Computed values

CaLiAs (I4/mmm) by HSE06 (remark: doubtful) -> calculated band gap 0.27 eV
magnesium orthosilicate (Mg$_{2}$SiO$_{4}$) (Cmc2$_{1}$, orthorhombic), 5 GPa by r2SCAN+D3(BJ) -> calculated band gap 6.01 eV [measured: Mg2SiO4 (forsterite, olivine, Pnma) at ambient pressure: band gap 8.8 eV (approximate)]
TaCu (P$\bar{6}$m2, hexagonal), fixed TaAl cell by HSE06 -> calculated band gap 0.00 eV
Pt$_{2}$CdCu (P4/mmm, tetragonal) by PBEsol+SOC -> calculated band gap 0.00 eV
Tl$_{6}$WO$_{12}$ (R$\bar{3}$, rhombohedral) by SCAN+rVV10 -> calculated band gap 0.40 eV
In$_{2}$Te (C2/m, monoclinic), (001) plane strained biaxially by -3% by r2SCAN -> calculated band gap 0.00 eV
Nb$_{8}$Hf (I4/mmm, tetragonal) by HSE06 -> calculated band gap 0.00 eV
CaMgC$_{4}$ (Cmmm, orthorhombic) by AM05 -> calculated band gap 1.84 eV
TaTiVN$_{3}$ (P$\bar{6}$, hexagonal) by HSE06 -> calculated band gap 0.00 eV
CdAt$_{2}$ (P$\bar{3}$m1, trigonal) by HSE06+D3 -> calculated band gap 2.21 eV
Al$_{2}$IClBr$_{4}$ (P1, triclinic) by rev-vdW-DF2 -> calculated band gap 2.90 eV
rocksalt niobium carbide (Fm$\bar{3}$m, cubic), +2% biaxial strain parallel to (110), zero out-of-plane strain by HSE06 -> calculated band gap 0.00 eV [measured: unstrained NbC (Fm-3m): band gap 0 eV (a metal, no gap)]
TaNbAgCl$_{12}$ (P1, triclinic) by LDA -> calculated band gap 0.00 eV
SrCa3S4 (P4/mmm), +1.5% uniaxial strain along [110] by DD-r2SCANH -> calculated band gap 4.20 eV
beryllium (Be) (P6$_{3}$/mmc, hexagonal), +5.4% [0001]/[11$\bar{2}$0] shear strain by MN12-SX -> calculated band gap 0.00 eV [measured: unstrained Be (P63/mmc): band gap 0 eV (a metal, no gap)]
Ga4BP4Sb (R3m), at 6 GPa by HSE06 -> calculated band gap 0.00 eV
Cu$_{3}$VSSe$_{3}$ (R3m, rhombohedral) by DD-r2SCANH -> calculated band gap 1.93 eV
Ca$_{5}$MgGe$_{2}$O$_{2}$ (Imm2, orthorhombic) by rev-vdW-DF2 -> calculated band gap 0.00 eV
potassium phosphide (K$_{3}$P) (P6/mmm, hexagonal) by HSE06 (remark: doubtful) -> calculated band gap 0.20 eV
orthorhombic tridymite (silica) (C222$_{1}$, orthorhombic), (100) plane strained biaxially by +1% by HSE06 -> calculated band gap 7.30 eV [measured: unstrained SiO2 (amorphous): band gap 9.3 eV (photoconductivity)]
SrCaHgP$_{2}$ (Cmc2$_{1}$, orthorhombic) by HSE06 -> calculated band gap 1.20 eV
xenotime yttrium phosphate (I4$_{1}$/amd, tetragonal) by HSE06 -> calculated band gap 7.85 eV [measured: optical gap 8.55 eV (powder, 7 K, exciton peak in VUV luminescence excitation spectrum)]
MgPb$_{2}$Sn$_{2}$Te$_{5}$ (Imm2, orthorhombic) by M06-SX -> calculated band gap 0.75 eV
AlPSe$_{3}$ (C2/m, monoclinic) by HSE06+D3(BJ) -> calculated band gap 1.48 eV
zinc-blende GaSb (F-43m), +2.4% biaxial strain in the (111) plane, other dimensions held by HSE06 -> calculated band gap 0.35 eV [measured: unstrained GaSb (F-43m): band gap 0.8 eV (80 K, optical absorption edge)]
VGa (Cmmm, orthorhombic) by r2SCAN-L -> calculated band gap 0.00 eV [measured: VGa (phase not stated): band gap 0 eV (a metal, no gap)]
YScInN$_{3}$ (P3m1, trigonal), (0001) plane strained biaxially by -1% by SCAN -> calculated band gap 1.48 eV
FePt$_{4}$ (I4/m, tetragonal) by r2SCAN -> calculated band gap 0.00 eV
Ga4P3As (P3m1), +1% biaxial strain in the (11-20) plane by LDA -> calculated band gap 0.90 eV [measured: GaP0.75As0.25 (alloy, F-43m): band gap 2.12 eV (300 K, indirect, single-crystal epitaxial film, optical measurement)]
ZrNi$_{6}$Al (P4/mmm, tetragonal), (110) plane strained biaxially by -3% by HSE06 -> calculated band gap 0.00 eV
ScRu2RhB2 (Cmmm) by MVS -> calculated band gap 0.00 eV
HfTiWC2 (R3m) by LDA -> calculated band gap 0.00 eV